## cobalt monoboride (#141), +1% biaxial strain in the (001) plane
DFT (PBEsol) results
cell volume per atom: 7.7 Å^3/atom
experimental value: unstrained CoB (Pnma): volume 7.86 Å³/atom (diffraction)

## AgCu2Cl4 (#111), at 1 GPa
MACE-MPA-0 (machine-learned potential) results
cell volume per atom: 23.8 Å^3/atom

## TiNb2Ge2 (#127)
DFT (PBEsol) results
cell volume per atom: 16.1 Å^3/atom

## PdPtSi2 (#99), +0.5% uniaxial strain along [100]
SOGGA results
cell volume per atom: 14.0 Å^3/atom

## NbNi2 (#227)
PET-OMat-S (machine-learned potential) results
cell volume per atom: 13.0 Å^3/atom

## NbIr (P4/mmm), -1% uniaxial strain along [001]
DFT (PBEsol) results
cell volume per atom: 15.5 Å^3/atom
experimental value: unstrained NbIr (P4/mmm): volume 15.67 Å³/atom (diffraction)

## Sc2HfO (#194)
DFT (PBEsol) results
cell volume per atom: 16.6 Å^3/atom

## FeCoPd4Pt10 (C2/m)
PET-OMat-S (machine-learned potential) results
cell volume per atom: 15.4 Å^3/atom

## HfRuGe (#62), -1% biaxial strain in the (100) plane
DFT (PBEsol) results
cell volume per atom: 16.0 Å^3/atom

## SnPS3 (#148)
rev-vdW-DF2 results
cell volume per atom: 24.0 Å^3/atom
experimental value: SnPS3 (P21/c): volume 22.66 Å³/atom (diffraction)

## ScZnGaO4 (#160), +2.4% biaxial strain in the (0001) plane
DFT (PBEsol) results
cell volume per atom: 11.6 Å^3/atom

## Cs2LiVI6 (#164)
r2SCAN meta-GGA results
cell volume per atom: 40.2 Å^3/atom

## NiTi (P-3), -0.5% uniaxial strain along [0001]
EAM (force field) results
remark: doubtful
cell volume per atom: 14.1 Å^3/atom
experimental value: unstrained NiTi (P-3): volume 13.66 Å³/atom (diffraction)

## TaMo3S8 (#44)
r2SCAN+D3(BJ) results
cell volume per atom: 18.2 Å^3/atom

## Co4NiCu3 (R-3m)
PET-OMat-S (machine-learned potential) results
cell volume per atom: 11.2 Å^3/atom

## Ba2BiTaO6 (C2/m), -0.75% uniaxial strain along [001]
DFT-LDA results
cell volume per atom: 15.1 Å^3/atom

## Pb3Sn2HgTe6 (#12)
MACE-MPA-0 (machine-learned potential) results
cell volume per atom: 33.5 Å^3/atom

## magnesium phosphide (#12)
SevenNet-l3i5 (machine-learned potential) results
cell volume per atom: 20.2 Å^3/atom
experimental value: Mg3P2 (Pn-3m): volume 20.75 Å³/atom (diffraction)

## germania (#225)
r2SCAN+D3(BJ) results
cell volume per atom: 8.9 Å^3/atom
experimental value: GeO2 (P42/mnm): volume 9.26 Å³/atom (diffraction)

## ilmenite-type zinc metatitanate, -1% uniaxial strain along [0001]
PET-OMat-S (machine-learned potential) results
cell volume per atom: 10.6 Å^3/atom

## orthorhombic cesium lead tribromide, -0.8% uniaxial strain along [010]
DFT (PBEsol) results
cell volume per atom: 36.6 Å^3/atom
experimental value: unstrained CsPbBr3 (Pnma): volume 39.66 Å³/atom (293 K, diffraction)

## NiAg2CuIn2 (#156), -3% biaxial strain in the (0001) plane
MACE-MPA-0 (machine-learned potential) results
cell volume per atom: 16.6 Å^3/atom

## Pb2Hg2SSe3 (#160)
r2SCAN+rVV10 results
cell volume per atom: 32.2 Å^3/atom

## RbCrVCl6 (#163), +1% biaxial strain in the (0001) plane
DFT (PBEsol) results
cell volume per atom: 27.4 Å^3/atom

## WMoN2 (#187)
PET-OMat-S (machine-learned potential) results
cell volume per atom: 10.3 Å^3/atom

## Ti2Ta5 (R-3m), +2% uniaxial strain along [11-20]
DFT (PBEsol) results
cell volume per atom: 17.4 Å^3/atom

## Hf3ZrIn2C2 (#156)
r2SCAN meta-GGA results
cell volume per atom: 17.7 Å^3/atom

## Al2PAs (#123)
r2SCAN+D3(BJ) results
cell volume per atom: 16.9 Å^3/atom

## Sn3Ti3C4Ge2 (#156), at 1 GPa
DFT (PBEsol) results
cell volume per atom: 16.9 Å^3/atom

## BaAg2TlSe4 (#121)
DFT (PBEsol) results
cell volume per atom: 26.6 Å^3/atom

## NbMo7 (#123)
DFT (PBEsol) results
cell volume per atom: 15.5 Å^3/atom

## Ag4SnSiS2Te4 (Cm)
r2SCAN meta-GGA results
cell volume per atom: 28.4 Å^3/atom